DFT results

Sr7In3O2 (strontium indium oxide) [No. 65] / r²SCAN / energy of formation -1.3 eV/atom
Be7N9OP3 [No. 25] / r2SCAN+rVV10 / hole self-trapping energy 0.07 eV / depth of the self-trapped hole's level 1.02 eV
Ho2ErB6 (holmium erbium boride) [No. 191] / r2SCAN+rVV10 (remark: 4f moments left out) / net moment 0.0 μB/atom
D022 TaPt3 [I4/mmm], (112) surface, slab: large / BEEF-vdW, on RPBE's structures / adsorption energy of C by BEEF-vdW 2.43 eV / adsorption energy of O by BEEF-vdW -1.04 eV / adsorption energy of C less that of O by BEEF-vdW 3.47 eV
Lu4Al2C5 (lutetium aluminum carbide) [No. 10] / r²SCAN / volume 14 Å³/atom
ZnAl2S4 [Fd-3m] / r2SCAN+rVV10 / net moment 0.0 μB/atom
Ni7Al2O10 [P-1] / r2SCAN+U / bulk modulus 192 GPa
Cd15Ga16N16O16Sn [No. 1] / HSE / density 6.53 g/cm³
Ag2GeS4Sr [No. 121] / HSE / theoretical band gap 1.4 eV; vs experiment: band gap = 1.73 eV (tetragonal Ag2BaGeS4 type, powder, diffuse reflectance)
BaSrIr [R-3m] / vdW-DF-cx / energy of formation -0.1 eV/atom
Mg2Ni3O6 [C2/m], (131) surface / r²SCAN / surface energy 1.0 J/m2
Ba2CdAs2 (barium cadmium arsenide) [No. 72] / r²SCAN / energy of formation -1.1 eV/atom
WN2 (tungsten nitride) [No. 181] / HSE / volume 21 Å³/atom; vs experiment: WN2 (R-3m): volume = 13.18 Å³/atom (diffraction)
intermetallic Ho4PtTl [No. 216] / r²SCAN / bulk modulus 69 GPa
Ho2ScHfRe6Os2 [P3m1], (01-12) surface / r²SCAN / surface energy 2.6 J/m2
LiBaCuF6 (lithium barium copper fluoride) [No. 149] / PET-OMat corrected by r2SCAN+U, by classical dynamics (remark: from simulated cells that differ widely) / activation energy of F's diffusion in the perfect crystal, in dynamics under a potential corrected by DFT 1.34 eV / log10 of F's tracer diffusion coefficient (or its upper limit) at 800 K in the perfect crystal, in dynamics under a potential corrected by DFT -7.41 cm²/s / log ionic conductivity of F (or its upper limit) at 800 K in the perfect crystal -2.28 log₁₀ of S/cm
BaSrW2O8 (barium strontium tungsten oxide) [No. 82] / r²SCAN / net moment 0.0 μB/atom
SrTaN2 (strontium tantalum nitride) [No. 166] / r²SCAN / surface energy of the lowest termination of the easiest face 0.78 J/m² / work function of the lowest termination of the easiest face 1.49 eV
intermetallic LaCo2Al2 [No. 139] / r²SCAN / density 6.06 g/cm³ / energy above competing phases 85 meV/atom / cohesive energy 4.46 eV/atom
CrHfNb10Te16 (chromium hafnium niobium telluride) [No. 6] / r²SCAN / density 7.05 g/cm³ / energy above competing phases 42 meV/atom / cohesive energy 4.50 eV/atom / states at Fermi level 0.38 per eV per atom
In12IrLi10Pd8Rh [No. 216] / r2SCAN+rVV10 / energy of formation -0.5 eV/atom
Ca5Mg4V6O24 (calcium magnesium vanadium oxide) [No. 70] / HSE / energy of formation -2.9 eV/atom
intermetallic Ag9Au17Bi [No. 44], dilute Bi impurity / r²SCAN / heat of solution of the dopant 0.74 eV / heat of solution of the dopant at saturation 0.74 eV / change of volume by one atom of the dopant 11.5 Å³ / binding energy of the dopant with a vacancy 0.28 eV
Ba2NiIrO6 (barium nickel iridium oxide) [No. 187] / r2SCAN+U / bulk modulus 89 GPa